DFT results

Formula; Symmetry; System; Theory; Remark; Computed band-gap energy [eV]; lab value
Ni2Si2U; #129; -; PBEsol; not the ground state; 0.00; Ni2Si2U (ThCr2Si2 type, I4/mmm): band gap = 0 eV (a metal, no gap)
AsS; #15; -; HSE06+D3; -; 2.64; AsS (realgar, P21/c): optical gap = 2.4 eV (photoconductivity)
Hg3MgSe4; #7; under uniaxial strain of +1% in the [001] direction; r2SCAN; doubtful: the gap is so narrow that the bands may be crossed or inverted; 0.10; -
CoH6KZn; #149; at p = 5 GPa; SCAN0; -; 4.10; -
Y4GaScN6; C2/m; -; GW (G0W0@r²SCAN); -; 1.39; -
CdHg3MgSe5; #44; -; HSE06; -; 0.76; -
CdMg4Pd3; #166; -; optB86b-vdW; -; 0.00; -
NNbV; #129; -; AM05; -; 0.00; -
GaCl3; P-1; at 2 GPa; HSE06+D3; -; 5.38; -
CuFeSn; #63; -; HSEsol; -; 0.00; -
HfPdCuIn; F-43m; -; LDA; -; 0.00; -
Au3Zr; #59; biaxially strained by +1.5% in the (010) plane; OFR2; -; 0.00; -
NbO4Sc; #65; under uniaxial strain of +0.8% in the [100] direction; evGW0@r²SCAN; -; 3.84; unstrained NbO4Sc (monoclinic wolframite-type, P2/c): band gap = 4.8 eV (powder, UV-vis diffuse reflectance)
MgPb5S3Se3; #123; -; r2SCAN; -; 0.67; -
AlO6SiTa; #102; -; evGW@r²SCAN; -; 5.11; -
STaTe3Zr; #156; biaxially strained by +3% in the (0001) plane; HSE06+D3(BJ); -; 0.00; -